First-principles data

lanthanum aluminum lutetium oxide (LaAlLu₂O₆) in Amm2 / PBE / calculated band gap 3.5 eV
α′-Ag3In in Pm-3m, +1.6% biaxial strain in the (111) plane / PBE (remark: without LO-TO splitting) / ω_max(Γ) 139 1/cm
Ba₂F₃N₃Zr₂ in P4mm, under biaxial strain of -1.5% in the (001) plane / revTPSS (remark: doubtful: the k-mesh, or the interpolation on it, may be too coarse) / electronic density of states near the Fermi level (within about 0.2 eV) 0.129 states/eV per atom
Pb2ScNbO6 in P4/mmm, on the lattice of Ba2ScNbO6 / r2SCAN / calculated band gap 1.9 eV; vs lab value: unstrained Pb2ScNbO6 (alloy, Pm-3m): band gap = 3.2 eV (optical absorption edge)
lithium palladium oxide (Li₂PdO₂) in Immm, -1.5% [010] uniaxial strain / PBEsol (remark: without LO-TO splitting) / ω_max(Γ) 654 1/cm
hcp gold / PBEsol+SOC (remark: doubtful) / electronic density of states near the Fermi level (within about 0.2 eV) 0.342 states/eV per atom
InGa2As3 in Imm2, at 1 GPa / HSE06 / calculated direct band gap 1.053 eV
tungsten molybdenum oxide (W₂MoO₉) in Cmmm, under biaxial strain of -3% in the (010) plane / PBEsol (remark: doubtful) / E(ε) − E(0) 45.73 meV per atom